Simulation summary

| Formula | Case | Theory | Computed energy gap [eV] | measured |
|---|---|---|---|---|
| ε-indium(II) selenide | (0001) plane strained biaxially by +2.4% | r2SCAN+D3(BJ) | 0.35 | unstrained InSe (P-6m2): band gap = 1.31 eV (4 K, near-band-edge photoluminescence peak) |